We ran r2SCAN on AuS₂V (space group R3̄m) (5 GPa) and found that its lattice parameter a is 3.161 angstrom, its length of lattice vector c is 22.54 angstrom, its density is 7.969 g/cm³, its mean NN distance is 2.321 angstrom, its shortest V–neighbor distance in the first coordination shell is 2.321 angstrom and its distance from V to its farthest first-shell neighbor is 2.321 angstrom.
When Pb2ZnSnTe4 (space group P4/mmm) is calculated with r2SCAN, the lattice parameter a is 4.507 angstrom, the length of lattice vector c is 12.54 angstrom, the density is 7.230 g/cm³, the mean NN distance is 3.020 angstrom, the shortest Pb–neighbor distance in the first coordination shell is 3.054 angstrom and the distance from Pb to its farthest first-shell neighbor is 3.216 angstrom.
We ran HSE06+D3 on SnGeSSe3 (space group P21/m) (+3% biaxial strain in the (100) plane) and found that its lattice parameter a is 6.144 angstrom, its lattice parameter b is 3.769 angstrom, its length of lattice vector c is 13.01 angstrom, its density is 5.075 g/cm³, its mean NN distance is 2.557 angstrom and its shortest Ge–neighbor distance in the first coordination shell is 2.444 angstrom.
When NbV₅ (space group P3̄m1) (+1% uniaxial strain parallel to [0001]) is calculated with r2SCAN, the lattice parameter a is 4.290 angstrom, the length of lattice vector c is 5.319 angstrom, the density is 6.810 g/cm³, the mean NN distance is 2.575 angstrom, the shortest Nb–neighbor distance in the first coordination shell is 2.646 angstrom and the distance from Nb to its farthest first-shell neighbor is 2.659 angstrom.
Experiment gives SrN6 (Fddd) a = 6.12, b = 11.546, c = 11.826 Å (single crystal, single-crystal X-ray diffraction, on the paper's own axes) and a density of 2.73 g/cm³. We ran r2SCAN on SrN6 (space group Fddd) and found that its lattice parameter a is 6.121 angstrom, its lattice parameter b is 11.59 angstrom, its length of lattice vector c is 11.76 angstrom, its density is 2.733 g/cm³ and its mean NN distance is 1.391 angstrom.
When TaPdTe4 (space group Cm) is calculated with r2SCAN+rVV10, the lattice parameter a is 14.11 angstrom, the lattice parameter b is 3.818 angstrom, the length of lattice vector c is 6.487 angstrom, the density is 8.278 g/cm³, the mean NN distance is 2.706 angstrom and the cell angle beta (conventional cell) is 113.7 deg.
When Ag4InSnSb2 (space group P-4m2) is calculated with PBEsol, the lattice parameter a is 4.288 angstrom, the length of lattice vector c is 9.164 angstrom, the density is 8.953 g/cm³ and the mean NN distance is 3.032 angstrom.
We ran r2SCAN on CuPtSr₂ (space group P6₃/mmc) (under biaxial strain of +1.5% in the (0001) plane) and found that its lattice parameter a is 4.429 angstrom, its length of lattice vector c is 15.51 angstrom, its density is 5.471 g/cm³, its mean NN distance is 2.872 angstrom, its shortest Pt–neighbor distance in the first coordination shell is 2.557 angstrom and its distance from Pt to its farthest first-shell neighbor is 2.557 angstrom.